First-principles data

crystal, symmetry, case, functional, remark, result, experimental value
Pd2P, Cmc21, -, DFT (PBEsol), -, lowest optical phonon frequency at Γ (imaginary shown as negative) 55.18 cm⁻¹, -
Ga2PdMn, P4/mmm, -, DFT (PBEsol), not the ground state, C12 67.94 GPa; C13 133.3 GPa; C33 193.2 GPa; C44 71.37 GPa; maximum local spin moment 2.208 μB; MAE (positive for easy axis) 0.129 meV atom⁻¹, -
B1 ZnO, -, -1.5% uniaxial strain along [111], PBEsol+D3(BJ), doubtful, mh* (harmonic average over directions) 0.746 m_e, unstrained ZnO (P63mc): hole mass = 0.59 m_e (overall value)
SnCdPbSe3, P3m1, -, PET-OMAD-S (machine-learned potential), -, shear modulus (VRH average) 23.01 GPa; polycrystalline Young's modulus (Hill) 60.56 GPa; C11 81.77 GPa; C12 39.16 GPa; C13 43.11 GPa; C33 79.86 GPa, -
IrTa, Pnma, -, DFT-LDA, doubtful: it includes the strain energy of another functional's geometry, formation energy per atom -0.54 eV atom⁻¹, -
Fe5Si, P-62m, -0.5% biaxial strain in the (0001) plane, r2SCAN meta-GGA, -, electronic DOS in a window of about ±0.2 eV centered on the Fermi energy 0.731 states/eV per atom; near-EF spin polarization -57.03 %; maximum local spin moment 2.647 μB, -
LiLa2AgO2Te2, P-4m2, -, DFT (PBEsol), -, mh* (harmonic average over directions) 0.400 m_e, -
NbSeSH, R3m, "-4.5% uniaxial strain along [11-20], other dimensions held", DFT-LDA, -, computed VBM–CBM gap 1.31 eV, -
2H delafossite CrCuO2, -, spins parallel, PBEsol+SOC, -, maximum local spin moment 2.816 μB; maximum absolute m_orb over all atomic sites 0.030 μB, "CrCuO2 (R-3m): ordered moment = 2.8 μB (single crystal, for Cr, 5 K, neutron diffraction)"
OsNa2Cl6, R-3, -1.5% biaxial strain in the (0001) plane, r2SCAN+rVV10, -, lattice constant c 16.62 Å; ρ 3.597 g/cm^3; average nearest-neighbour interatomic distance 2.429 Å; shortest Os nearest-neighbour distance 2.342 Å; longest Os–neighbour distance in the first coordination sphere 2.342 Å; (0001) out-of-plane strain 1.202 %, -
Cu5Hg, Amm2, -, r2SCAN meta-GGA, -, ρ 10.90 g/cm^3; average nearest-neighbour interatomic distance 2.523 Å; cell parameter a 4.222 Å; length of lattice vector b 2.718 Å; lattice constant c 13.77 Å; minimum nearest-neighbour distance for Hg 2.690 Å, -
Co2MnMg, R-3m, -, PET-OMat-S (machine-learned potential), -, shear modulus (VRH average) 55.94 GPa; polycrystalline Young's modulus (Hill) 146.2 GPa; ω_max(Γ) of the simulation cell 362.4 cm⁻¹; ν_VRH 0.307; polycrystalline longitudinal sound velocity 5.453 km/s; transverse wave speed cT in a polycrystalline solid 2.878 km/s, -